Calculated properties

When PbMgLi2 (Fm-3m, #225) is calculated with DFT-PBE, the density of states within about 0.2 eV of the Fermi level is 0.266 states/eV per atom and the mean Fermi velocity is 8.463 10⁵ m/s. We ran LDA (VWN) on L12 Pd3La (Pm-3m, #221) ((001)-plane biaxial strain: -2%) (remark: doubtful) and found that its density of states within about 0.2 eV of the Fermi level is 0.241 states/eV per atom. We ran r²SCAN+rVV10 on brucite-type H2CoO2 ((0001)-plane biaxial strain: +0.8%) (remark: doubtful: the average over energy may be far from the value at the Fermi level itself, and can even change the other way) and found that its density of states within about 0.2 eV of the Fermi level is 1.041 states/eV per atom. We ran rev-vdW-DF2 on TiTe2 (P63/mmc) (on the lattice of MoTe2) and found that its density of states within about 0.2 eV of the Fermi level is 0.677 states/eV per atom, its elastic constant C11 is 26.64 GPa, its elastic constant C12 is 82.46 GPa, its elastic constant C13 is 21.70 GPa, its elastic constant C33 is 53.57 GPa and its elastic constant C44 is 11.28 GPa. We ran DFT-PBE on W4Ti (Fmmm, #69) ((001)-plane biaxial strain: -0.8%) and found that its density of states within about 0.2 eV of the Fermi level is 0.674 states/eV per atom, its energy relative to the unstrained cell is 3.019 meV/atom and its mean in-plane stress, positive in tension is -3.886 GPa. When Ga4InAsSb4 (R3m, #160) is calculated with DFT-r2SCAN (remark: doubtful), the density of states within about 0.2 eV of the Fermi level is 0.033 states/eV per atom. When BaZn2B2 (I4/mmm) is calculated with DFT-PBE, the density of states within about 0.2 eV of the Fermi level is 0.427 states/eV per atom, the shear modulus (Hill average) is 32.05 GPa, the Young's modulus (Hill average) is 82.08 GPa, the elastic constant C11 is 171.0 GPa, the elastic constant C12 is 5.71 GPa and the elastic constant C13 is 31.61 GPa. When ordered Cd0.5Hg0.5 (P-6m2, #187) is calculated with DFT-PBEsol, the density of states within about 0.2 eV of the Fermi level is 0.314 states/eV per atom and the mean Fermi velocity is 12.19 10⁵ m/s. When NbHfSr2O6 (P4/mmm, #123) (3 GPa) is calculated with r²SCAN+D3(BJ)-ATM, the density of states within about 0.2 eV of the Fermi level is 0.223 states/eV per atom. When ZnCuSe2 (R3m, #160) is calculated with PBE+SOC, the density of states within about 0.2 eV of the Fermi level is 0.496 states/eV per atom and the mean Fermi velocity is 4.310 10⁵ m/s. We ran MS2 on BiCu4As (P4mm, #99) and found that its density of states within about 0.2 eV of the Fermi level is 0.322 states/eV per atom. When Pb3Si5 (Amm2, #38) (keeping the Sn3Si5 lattice) is calculated with DFT-PBE, the density of states within about 0.2 eV of the Fermi level is 0.199 states/eV per atom. When Fe3Ge (Pm-3m, #221) is calculated with DFT-r2SCAN, the density of states within about 0.2 eV of the Fermi level is 0.455 states/eV per atom, the mean Fermi velocity is 4.882 10⁵ m/s, the spin polarisation near the Fermi level is 4.88 % and the largest spin moment on one atom is 2.620 μB. When it is measured, the ordered moment is 2.2 μB (for Fe, by magnetisation measurements). We ran PW91 on NiSi2 (Fm-3m) and found that its density of states within about 0.2 eV of the Fermi level is 0.294 states/eV per atom and its mean Fermi velocity is 6.707 10⁵ m/s. We ran revPBE on β′-RuTa and found that its density of states within about 0.2 eV of the Fermi level is 0.963 states/eV per atom and its mean Fermi velocity is 5.082 10⁵ m/s. When GaInNSb (Pmm2, #25) is calculated with RPBE, the density of states within about 0.2 eV of the Fermi level is 0.284 states/eV per atom and the mean Fermi velocity is 7.535 10⁵ m/s. When Pd4Ge2Si3 (Amm2) is calculated with DFT-PBE, the density of states within about 0.2 eV of the Fermi level is 0.358 states/eV per atom. We ran DFT (LDA) on GeSi3C (R3m, #160) and found that its density of states within about 0.2 eV of the Fermi level is 0.111 states/eV per atom. When RuNb (Cmmm, #65) is calculated with DFT-PBE, the density of states within about 0.2 eV of the Fermi level is 1.200 states/eV per atom and the mean Fermi velocity is 4.580 10⁵ m/s. When Ni5CuSb2 (Amm2) is calculated with DFT-PBE, the density of states within about 0.2 eV of the Fermi level is 0.810 states/eV per atom. We ran DFT-PBEsol on CuMn2SSe2 (P3m1, #156) and found that its density of states within about 0.2 eV of the Fermi level is 0.414 states/eV per atom, its spin polarisation near the Fermi level is 7.79 % and its largest spin moment on one atom is 3.848 μB. When NbMoCN (P3m1) (+0.5% uniaxial strain along [0001]) is calculated with DFT (LDA), the density of states within about 0.2 eV of the Fermi level is 0.382 states/eV per atom and the mean Fermi velocity is 3.255 10⁵ m/s. We ran DFT (LDA) on SnPbSe3 (R3m, #160) and found that its density of states within about 0.2 eV of the Fermi level is 0.295 states/eV per atom. We ran revPBE+D3(BJ) on Mg2Sb (Fm-3m, #225) and found that its density of states within about 0.2 eV of the Fermi level is 0.641 states/eV per atom and its mean Fermi velocity is 7.981 10⁵ m/s.